Calculated properties

revPBE0 gives O1 Si1 Sr3 (Imma, No. 74) a volume of 26.0 Å³ per atom. Experiment gives O1 Si1 Sr3 (Pnma) a volume of 25.54 Å³/atom (diffraction).
HSEsol gives Co3 Hf1 In3 Zn3 Zr2 (Imm2, No. 44) a volume of 15.5 Å³ per atom.
PET-OMat-S+D3(BJ) (machine-learned potential) predicts that Ag2 Cl6 Na1 Sc1 (R-3, No. 148) (under uniaxial strain of +1% in the [1-100] direction) has a volume of 23.5 Å³ per atom.
PET-OMAD-S (machine-learned potential) gives SnGeSi2O8 (C2/m) a volume of 9.3 Å³ per atom.
DFT (PBEsol) predicts that Pd1 Rh1 Ti4 (P4/mmm, No. 123) has a volume of 15.2 Å³ per atom.
r2SCAN meta-GGA predicts that Ga1 I4 In2 Na1 (P2/m, No. 10) (under uniaxial strain of -0.75% in the [001] direction) has a volume of 38.6 Å³ per atom.
PET-OMat-S (machine-learned potential) predicts that Al2 In1 N4 Sc1 (C2/m, No. 12) (pressurized to 4 GPa) has a volume of 10.1 Å³ per atom.
DFT (PBEsol) predicts that Cd3S2Se (P31m) has a volume of 25.8 Å³ per atom.
DFT-LDA predicts that Hf1 O8 Ru2 Ti1 (Cmmm, No. 65) has a volume of 10.7 Å³ per atom.
r2SCAN meta-GGA gives Al2 As1 In3 Sb4 (R3m, No. 160) a volume of 31.5 Å³ per atom.
PET-OMat-S (machine-learned potential) gives HfMnIrRh (F-43m) a volume of 15.9 Å³ per atom.
DFT (PBEsol) predicts that LiNbO3-type LiTaO3 ((10-10) plane strained biaxially by -1.6%) has a volume of 10.3 Å³ per atom. Measurements on unstrained LiTaO3 (R3c) find a volume of 10.56 Å³/atom (diffraction).
r²SCAN+SOC predicts that In1 Ir3 V2 (P4/mmm, No. 123) has a volume of 14.7 Å³ per atom.
r2SCAN meta-GGA predicts that V4Pt (R-3m) has a volume of 13.5 Å³ per atom.
DFT (PBEsol) predicts that Hf1 Ir2 Sc1 (Fm-3m, No. 225) has a volume of 16.7 Å³ per atom.
DFT (PBEsol) predicts that Ba2 Cu1 O3 (Immm, No. 71) ((001) plane strained biaxially by +0.75%) has a volume of 16.7 Å³ per atom.